DFT results

ThRu2As2 (001) surface (space group I4/mmm) by RPBE → adsorption energy of whole N2 in RPBE -0.50 eV
Be-doped GaAs (10^18.5 cm⁻³) grown at 850 °C with an anion share of 0.5 by VASP (PBEsol) (remark: in holes, at the solubility limit) → log10 of the doping limit per cm³ 20.73
Ag2Si4O9 (space group P1) by DFT (r2SCAN) → theoretical band gap 2.48 eV
CsCuZnS2 (space group I-4m2) by r2SCAN+rVV10 → theoretical band gap 1.82 eV
Nb5AlSn3 (space group Cmcm) by DFT (r2SCAN) → formation energy -0.13 eV per atom
Hf2NiPt5 (space group P-62m) by DFT (r2SCAN) → density 18.51 g/cm³, energy above competing phases 27 meV/atom, cohesive energy 6.75 eV/atom, states at Fermi level 0.16 per eV per atom
Tb2Cu7Ga3 (space group P2/m) by DFT (r2SCAN) → density 8.83 g/cm³, energy above competing phases -1 meV/atom, states at Fermi level 0.38 per eV per atom
Ba2ThZrO6 (space group Fm-3m) by DFT (r2SCAN) → density 6.83 g/cm³, energy above competing phases 62 meV/atom, cohesive energy 6.82 eV/atom
B2 YAg by DFT (r2SCAN) → density 6.86 g/cm³, energy above competing phases -55 meV/atom, cohesive energy 3.82 eV/atom, states at Fermi level 0.56 per eV per atom
Pb2CdI6 (0001) surface (space group P-31m) by r2SCAN+rVV10 → ionization energy 6.50 eV
low-pressure Mg3BN3 by r2SCAN+rVV10 → magnetic moment 0.00 μB per atom
LuIn (100) surface (space group P4/mmm) by DFT-PBE → surface energy 1.13 J/m²
1200 °C-grown Si with 10^19.71/cm³ B doping by our DFT code (r2SCAN) (remark: an upper limit) → log10 of the compensating charge per cm³ 12
SiO2 with the LAU topology at 225 K and 2 bar, 10% Kr in Ar, desorption at 0.02 bar by VASP (rev-vdW-DF2) → working capacity 0.284 mmol/g
IrTe2 (space group P-1) by DFT (r2SCAN) → density 9.75 g/cm³, energy above competing phases 35 meV/atom, cohesive energy 4.20 eV/atom, states at Fermi level 0.24 per eV per atom; vs experimental value: IrTe2 (P-3m1): density 10.3 g/cm³ (X-ray density)
fourfold-coordinated vacancy in HfO2 at Δμ(O) = −4.33 eV by hybrid DFT (HSE06) (remark: Fermi level 2 eV below the conduction edge) → formation energy 2.22 eV
ordered YOI0.5Cl0.5 (space group P4mm) by r2SCAN+rVV10 → density 5.02 g/cm³, energy above competing phases 24 meV/atom, cohesive energy 6.11 eV/atom
MgTiW3N6 (001) surface (space group P1) by RPBE → adsorption energy of O by RPBE -0.43 eV
MoSi2-type Hf2Cu (space group I4/mmm) by r2SCAN+rVV10 → formation energy -0.15 eV per atom
Ti6CN6 (space group R-3) by DFT (r2SCAN) → density 4.85 g/cm³, energy above competing phases 116 meV/atom, cohesive energy 6.63 eV/atom, states at Fermi level 0.26 per eV per atom
ZnPdSb2F16 (space group P-1) by r2SCAN+rVV10 → energy above competing phases 27 meV/atom
NV defect in diamond (charge state −1, back Si) with strain components (−0.4, +1.6, 0) in percent by VASP (HSE06) → zero-field splitting D 2947 MHz, rhombic splitting E 87.8 MHz
LiPN2 (space group Pna21) by DFT (r2SCAN) → volume 9.3 Å³ per atom; vs experimental value: LiPN2 (I-42d): volume 9.31 Å³/atom (diffraction)
ThNCl (space group P4/nmm) by vdW-DF-cx → volume 19.0 Å³ per atom